First-principles data

formula  space group  system  theory  remark  result  experiment
CsRb2InBr2Cl2  #10  -  r2SCAN  -  theoretical density 3.384 g/cc; ⟨dNN⟩ 3.341 Å; unit-cell parameter a 8.300 Å; unit cell dimension b 4.857 Å; unit-cell parameter c 8.338 Å; lattice parameter β (conventional cell) 108.6 deg  -
Pd2Cu2InSn  #107  -0.8% biaxial strain in the (110) plane  PBEsol+SOC  -  DOS within ~0.2 eV of EF 0.425 states/eV per atom  -
NbCu3  I4/mmm  -  PBEsol  without LO-TO splitting  highest Γ-point phonon frequency 241 cm⁻¹  -
PdNi2AgCu2  #65  -  r2SCAN  -  total magnetic moment per atom 0.20 Bohr magnetons per atom  -
CaRh2GeP  #107  on the lattice of BaRh2GeP  HSE06  -  theoretical energy gap 0.00 eV  -
Ba2Zn2AsSbF2  P4mm  -  r2SCAN  doubtful  lowest Γ-point phonon frequency excluding acoustic modes (imaginary reported as negative) -52.36 cm⁻¹  -
AlBN2  #26  -  r2SCAN  without LO-TO splitting  highest Γ-point phonon frequency 1014 cm⁻¹  -
LaLuO3  #62  -1% uniaxial strain along [100]  r2SCAN  without LO-TO splitting  highest Γ-point phonon frequency 640 cm⁻¹  -
Rb3AuCl2  #71  -  DD-r²SCANH  -  theoretical energy gap 5.21 eV  -
Pd  #225  -  optB86b-vdW  -  DOS within ~0.2 eV of EF 2.254 states/eV per atom; mean carrier speed at the Fermi energy 2.873 10⁵ m/s; polarization-averaged intraband plasma energy 7.253 eV; direction-averaged ρλ 4.224 10⁻¹⁶ Ω m²  plasma energy 5.5 eV
CsAu2PSe4  #23  at 1.5 GPa  SOGGA  -  volume 26.8 A^3/atom  -
r-BN  #160  +3% uniaxial strain along [11-20]  rev-vdW-DF2  without LO-TO splitting  highest Γ-point phonon frequency 1304 cm⁻¹  unstrained BN (rhombohedral, ABC stacking, R3m): highest zone-centre phonon 1366 cm⁻¹ (powder, Raman spectroscopy)